{"compound": "MgZn7S7Te", "space_group": "P1", "system": "Sb incorporated on the Zn sublattice (SbZn) (site 3 of 7), 1 in 14", "method": "r2SCAN", "substitutional energy [eV]": 3.49}
{"compound": "MoPt2", "space_group": "Cmcm", "system": "neutral Pt vacancy (VPt), 36-atom cell, Pt-rich", "method": "r²SCAN+rVV10", "formation energy [eV]": 2.40}
{"compound": "AlP", "space_group": "P42/mnm", "system": "(001) surface, 11.7 Å film", "method": "WC", "EA [eV]": 3.83}
{"compound": "RuNi3InSi7", "space_group": "Cmc21", "system": "far pair", "method": "HSE06", "electronic density of states near the Fermi level (within about 0.4 eV) [states/eV per atom]": 0.209}
{"compound": "La2STe2", "space_group": "Cmc21", "system": "(110) surface, 8.7 Å film", "method": "N12-SX", "calculated bandgap [eV]": 1.82}
{"compound": "PtPdNi6", "space_group": "Pmm2", "method": "PBEsol", "atomic volume [A^3/atom]": 11.6}
{"compound": "Ag4Au4Sn", "space_group": "Imm2", "method": "SevenNet-l3i5 (machine-learned potential)", "bulk modulus B_0 [GPa]": 99}
{"compound": "Y2Ge", "space_group": "P31m", "system": "neutral Ge vacancy (site 2 of 2), 27-atom cell, Y-rich", "method": "HSE06", "remark": "doubtful: it includes the strain energy of another functional's geometry", "formation energy [eV]": 0.97}
{"compound": "bcc Au", "method": "r2SCAN", "atomic volume [A^3/atom]": 17.6, "experiment": "Au (Fm-3m): volume = 16.88 Å³/atom (293 K, diffraction)"}
{"compound": "Sc2C", "space_group": "P-3m1", "method": "LDA", "remark": "doubtful: it includes the strain energy of another functional's geometry", "formation energy [eV/atom]": -0.47}
{"compound": "ScAlO3 perovskite", "space_group": "Pnma", "system": "P incorporated on the Al sublattice (PAl), 1 in 8", "method": "r2SCAN", "substitutional energy [eV]": 7.53}
{"compound": "ordered MoGe0.5Si1.5(110) surface", "space_group": "P4mm", "system": "9.1 Å film", "method": "PBEsol", "surface energy per unit area [J/m²]": 2.27}
{"compound": "Sr2In3Bi2(110) surface", "space_group": "C2/m", "system": "14.2 Å film", "method": "HSE06", "remark": "doubtful: it includes the strain energy of another functional's geometry", "surface energy per unit area [J/m²]": 0.34}
{"compound": "AlB3As4", "space_group": "R3m", "system": "(11-20) surface, 3.5 Å film", "method": "SG4", "E_vac − E_VBM [eV]": 5.40}
{"compound": "Ac2O2BrCl", "space_group": "P4mm", "method": "RS-DDH", "calculated bandgap [eV]": 6.45}
{"compound": "TaIr5(100) surface", "space_group": "Cmmm", "system": "7.7 Å film", "method": "PBEsol", "surface energy per unit area [J/m²]": 3.54}